Calculated properties

r²SCAN with spin–orbit coupling run on Ba3PoO6 (P21/c, No. 14) finished: r2SCAN+SOC band gap = 2.29 eV
r2SCAN meta-GGA run on Hf2MnZn6 (P-3m1, No. 164) (remark: metallic, and in good metals electrons carry most of the heat) finished: B/G = 2.49, longitudinal wave velocity = 4.25 km/s, vt = 2.18 km/s, mean sound speed = 2.44 km/s, Debye temperature (ΘD) = 290 K, glass limit of κ_lat = 0.76 W/mK
r2SCAN meta-GGA run on CeReB4 (Pbam, No. 55) finished: Re-site Vzz = -4.23 ×10²¹ V/m², asymmetry parameter of the electric field gradient at Re = 0.47, size of the Re NMR quadrupolar coupling CQ = 198 MHz, Re NQR frequency ν_NQR (highest line) = 57.2 MHz
HSE06 hybrid DFT run on cubic double perovskite Sr2CrReO6 finished: calculated bandgap energy = 0.00 eV [measured: Sr2CrReO6 (Fm-3m): band gap = 0.21 eV (film, optical absorption and electrical transport)]